First-principles data

DFT-PBEsol run on Al2Te3 (I41md) finished: harmonic mean of the directional hole effective masses = 0.372 m_e, median of the optical transition energies = 4.432 eV
DFT (LDA) run on V2FeNi3 (P4/mmm) finished: net spin moment = 0.49 Bohr magnetons per atom
mBEEF run on In6N4PAs (P3m1) finished: volume = 19.1 Å³/atom
HSE06+D3 run on Kr (P63/mmc) finished: crystallographic density D_x = 2.442 g/cm^3, mean NN distance = 4.318 Å, cell parameter a = 4.318 Å, mean distance d_avg of the 12 nearest atoms from the Kr site = 4.319 Å; vs observed: Kr (P63/mmc): a = 4 Å (film, 26 K); Kr (solid, Fm-3m): density 2.82 g/cm³ (116 K, at the melting point)
DFT (r2SCAN) run on Co2PtAl4 (R-3m) finished: volume = 13.4 Å³/atom
DFT-PBEsol run on Rh4Cu2In2BC (I4/mmm) finished: average DOS within approximately ±0.2 eV of the Fermi level = 0.333 states/eV per atom
DFT (r2SCAN) run on CuHg2InS4 (Cm) finished: ΔH_f = -0.40 eV atom⁻¹
rev-vdW-DF2 run on InSb3S2Te4 (Pm) (remark: doubtful: the gap is so narrow that the bands may be crossed or inverted) finished: computed bandgap = 0.08 eV